Computed values

Formula, Symmetry, Case, Method, Calculated band gap [eV], observed
ordered Ba0.5Ca0.5SnO3, #123, -, DD-r2SCANH, 4.11, -
Ti2BiSb3, #42, "+1% biaxial strain in the (001) plane, other dimensions held", r2SCAN+rVV10, 0.00, -
PbS, #63, at 2 GPa, RS-DDH, 1.38, "PbS (Fm-3m) at ambient pressure: band gap = 0.41 eV (powder, diffuse reflectance)"
Cu2Ga2S3Te, C2, -, DD-RSH-CAM, 2.02, -
Ti2MnIr2PdAl2, #115, -, TM, 0.00, -
hexagonal FeGe, #191, "+2.4% uniaxial strain along [11-20], other dimensions held", DFT-PBEsol, 0.00, "unstrained FeGe (hexagonal kagome (CoSn type), P6/mmm): band gap = 0 eV (metallic, no gap)"
BTe, #42, +1.12% shear strain between [010] and [100], GLLB-SC, 1.96, -
SiBi4Te7, #164, "+1.5% biaxial strain in the (0001) plane, other dimensions held", DFT-HSE06, 0.92, -